Simulation summary

NaCl-type thorium nitride, (001) facet, 7.7 Å film / DFT (PBEsol) / work function: 2.18 eV [experimental value: ThN (Fm-3m): work function 3.1 eV]
CsMo2O8V in P-3m1, (10-10) facet, 9.8 Å film / DFT (r2SCAN) / magnetic moment per atom: 0.17 μB per atom
ordered In0.4Al0.6As0.8Sb0.2 in I-4m2, neutral Al-on-As antisite defect (Al_As) (site 1 of 2), 30-atom cell / r2SCAN+D3(BJ)-ATM (remark: doubtful: the moment doesn't fit the electron count, so bands are partly filled on this k-mesh) / net spin magnetic moment per cell: 0.696 μ_B / maximum spin magnetic moment on a single atom: 0.089 μ_B
Cd4Hg3S6Se in R3m, neutral Se-on-S antisite (site 1 of 6), 42-atom cell, from the pure elements / BEEF-vdW (remark: doubtful: it includes the strain energy of another functional's geometry) / formation energy: 0.30 eV
TaAu5 in C2/m, (100) surface, 6.0 Å film / hybrid DFT (HSE06) / density of states within about 0.2 eV of the Fermi energy: 0.322 states/eV per atom
Hf2CrIn in P4/mmm, (110) surface, 11.5 Å film / DFT (r2SCAN) / density of states within about 0.2 eV of the Fermi energy: 0.587 states/eV per atom / spin polarization near EF: -31.44 % / maximum spin magnetic moment on a single atom: 3.433 μ_B
Y3PSb2 in Fmmm / DFT (r2SCAN) / average volume per atom: 27.6 A^3/atom
Nb6Mo5Ge in C2/m / HISS / density of states within about 0.4 eV of the Fermi energy: 0.454 states/eV per atom
alpha-titanium aluminium carbide 312 / optB88-vdW / density of states within about 0.4 eV of the Fermi energy: 0.336 states/eV per atom
CrPd6Ru2 in Immm / DFT (PBEsol) (remark: doubtful) / average distance d_avg from Pd to the 12 nearest atoms: 2.707 Å
ordered In0.25Ga0.75Te0.25Se0.75 in P3m1, substitutional Cl on the Se site (Cl_Se) (site 2 of 3), 1 in 12 / r2SCAN+D3(BJ) / lattice constant a: 3.922 Å / c lattice constant: 16.55 Å / mean dopant–neighbour distance over the 3 closest atoms: 2.628 Å / change in average atomic volume: 0.495 %
Co3Ni2Ru2 in R3m / DFT (PBEsol) / magnetic moment per atom: 0.71 μB per atom
GdNbO4 in C2/c, (110) surface, 4.8 Å film / HSEsol (remark: doubtful: the k-points may have missed a band edge, or a crossing of bands) / calculated energy gap: 5.41 eV [experimental value: GdNbO4 (C2/c): optical gap 4.93 eV (from a fit that allows for excitons, at an unstated temperature, by diffuse reflectance, on a powder)]
ScSn2Zr3 in P-4m2, substitutional Si on the Sn site (Si_Sn), 1 in 8 / hybrid DFT (HSE06) / substitution energy: -0.41 eV
AsCsZn in P-6m2, (11-20) facet, 6.3 Å film / r2SCAN+SOC / electron affinity χ: 2.17 eV
Co2Ir3Ru2 in C2/m / PET-OMat-S (machine-learned potential) / average volume per atom: 13.4 A^3/atom
AlCu4 in P-3m1, (10-11) facet, 9.0 Å film / EAM (force field) / specific surface energy: 1.31 J m-2
CuK2O2 in I4/mmm, (110) facet, 10.9 Å film / DFT (PBEsol) / work function: 3.67 eV
BeCd2SeTe2 in Imm2, (010) surface, 8.5 Å film / PET-MAD-S 1.6+D3(BJ) (machine-learned potential) / specific surface energy: 0.44 J m-2
GeTi3 in Cmcm, (110) facet, 10.0 Å film / r2SCAN+SOC / calculated energy gap: 0.00 eV
ordered Hf0.6Zr0.4Se1.2Te0.8 in P3m1, substitutional vanadium on the Zr site (site 1 of 2), 1 in 6 / r2SCAN+D3(BJ) / lattice constant a: 3.817 Å / c lattice constant: 32.26 Å / mean dopant–neighbour distance over the 6 closest atoms: 2.690 Å / change in average atomic volume: -1.075 %
AgCu4Ge3La2 in P-4m2, neutral La monovacancy (V_La), 30-atom cell / DFT (r2SCAN) / density of states within about 0.4 eV of the Fermi energy: 0.383 states/eV per atom
Ir4RuSc6 in Immm / DFT (r2SCAN) / average distance d_avg from Ru to the 8 nearest atoms: 2.769 Å
Ir2Si in Pnma, substitutional As on the Si site (As_Si), 1 in 8 / DFT (r2SCAN) / density of states within about 0.4 eV of the Fermi energy: 0.481 states/eV per atom